First-principles data

lithium tetraselenophosphate [Pmn2<sub>1</sub>, #31], -2.4% biaxial strain in (010), no Poisson relaxation; HISS; calculated E<sub>g</sub>^dir 3.354 eV
B1 sodium fluoride, -1.6% biaxial strain parallel to (001); GW (G₀W₀@LDA); calculated E<sub>g</sub>^dir 11.25 eV; vs measured: unstrained NaF (rock-salt, Fm-3m): band gap = 12.0 eV (approximate)
LiTlO [Pmmn, #59]; HSE06; calculated E<sub>g</sub>^dir 1.794 eV; Hill shear modulus 11.84 GPa; VRH Young's modulus 29.89 GPa; ν (Hill average) 0.262; longitudinal wave velocity of the polycrystalline aggregate 2.241 km s⁻¹; polycrystalline shear wave velocity 1.273 km s⁻¹
CSe2 [P42/mnm]; r²SCAN0; calculated E<sub>g</sub>^dir 4.162 eV
Ag<sub>3</sub>P<sub>11</sub> [Cm, #8], P = 4.5 GPa; PBEsol; calculated E<sub>g</sub>^dir 1.041 eV
SbBiTe3 [C2/m]; HSE06+D3(BJ); calculated E<sub>g</sub>^dir 0.669 eV
tantalum pentoxide [C2/m, #12]; DD-RSH-CAM; calculated E<sub>g</sub>^dir 6.412 eV; vs measured: Ta2O5 (Amm2): band gap = 4.0 eV (powder, diffuse reflectance)
Ga<sub>2</sub>PAs [Cm, #8], +3% biaxial strain in (010), no Poisson relaxation; PBEsol; calculated E<sub>g</sub>^dir 0.454 eV; vs measured: GaP0.5As0.5 (alloy, F-43m): smallest direct gap = 2.04 eV (polycrystal, 1e+17 carriers per cm³, 300 K, electroreflectance)
CO2 [Pnma]; DD-PBE0+SOC; calculated E<sub>g</sub>^dir 11.96 eV
MgAlInPbO<sub>6</sub> [R3, #146]; HSE06; calculated E<sub>g</sub>^dir 3.100 eV
GaAl6P4As3 [R3m]; evGW0@r²SCAN; calculated E<sub>g</sub>^dir 2.894 eV
gallium niobate [C2/m, #12]; HSE06; calculated E<sub>g</sub>^dir 5.426 eV
Cs<sub>2</sub>GeCl<sub>3</sub>Br [I4mm, #107]; HSE06; calculated E<sub>g</sub>^dir 2.362 eV
In<sub>7</sub>GaP<sub>2</sub>As<sub>6</sub> [Pmm2, #25], +1% biaxial strain parallel to (001); B3LYP; calculated E<sub>g</sub>^dir 0.715 eV
Cs<sub>3</sub>Rb<sub>2</sub>CuSbP [R3m, #160]; revTPSS; calculated E<sub>g</sub>^dir 1.370 eV
Ti2Fe2Co2AlGa [P-4m2], on the lattice of Ti2Fe2Ir2AlGa; r2SCAN; calculated E<sub>g</sub>^dir 0.208 eV
scheelite-type CaMoO4 [I41/a], -0.8% biaxial strain in the (100) plane; HSEsol; calculated E<sub>g</sub>^dir 4.963 eV; vs measured: unstrained CaMoO4 (I41/a): band gap = 3.87 eV (powder, optical band gap)
PdSiS<sub>2</sub>Te [C2/m, #12], fixed PdGeS<sub>2</sub>Te cell; HSE06; calculated E<sub>g</sub>^dir 2.232 eV
C<sub>10</sub>H<sub>7</sub>F<sub>2</sub>N<sub>3</sub>O [P-1, #2], P = 1 GPa; HSE03; calculated E<sub>g</sub>^dir 4.038 eV
GaAl<sub>5</sub>As<sub>6</sub> [Pmm2, #25], P = 2 GPa; LDA; calculated E<sub>g</sub>^dir 1.340 eV
C10H8Cl2F2N2Pt [P-1], at 1 GPa; r²SCAN+D3(BJ)-ATM+SOC; calculated E<sub>g</sub>^dir 2.422 eV
C12H12N2Te2 [P-1]; DD-RSH-CAM; calculated E<sub>g</sub>^dir 3.133 eV
ScZrTaO<sub>6</sub> [P4<sub>2</sub>nm, #102], P = 10 GPa; HSE06; calculated E<sub>g</sub>^dir 4.812 eV
LiSc<sub>2</sub>BiO<sub>6</sub> [R3, #146]; AM05; calculated E<sub>g</sub>^dir 2.428 eV
YCsO2 [P63/mmc]; HSE06; calculated E<sub>g</sub>^dir 2.677 eV; median ħω of optical transitions 11.23 eV
B-niobium pentoxide; sX-LDA; calculated E<sub>g</sub>^dir 4.071 eV; vs measured: Nb2O5 (orthorhombic, Pbam): band gap = 3.5 eV
K<sub>2</sub>NbVS<sub>4</sub> [P-6m2, #187]; HSE06; calculated E<sub>g</sub>^dir 0.432 eV
InAlO<sub>3</sub> [R3c, #161], -1% biaxial strain parallel to (0001); GW (G₀W₀@r²SCAN); calculated E<sub>g</sub>^dir 4.656 eV
Zn3InAlS6 [R3], on the lattice of Zn3InAlSe6; evGW0@PBEsol; calculated E<sub>g</sub>^dir 2.887 eV
Al3B3N3SbP2 [P31m], +1.5% biaxial strain in the (0001) plane, other dimensions held; r2SCAN; calculated E<sub>g</sub>^dir 0.784 eV
yttrium sulfide [Fddd, #70], +2% biaxial strain in (001), no Poisson relaxation; HSE06; calculated E<sub>g</sub>^dir 2.906 eV; vs measured: unstrained Y2S3 (monoclinic, P21/m): band gap = 2.58 eV
Pb<sub>5</sub>S<sub>2</sub>SeTe<sub>2</sub> [I4mm, #107], +2% biaxial strain parallel to (110); AK13; calculated E<sub>g</sub>^dir 1.586 eV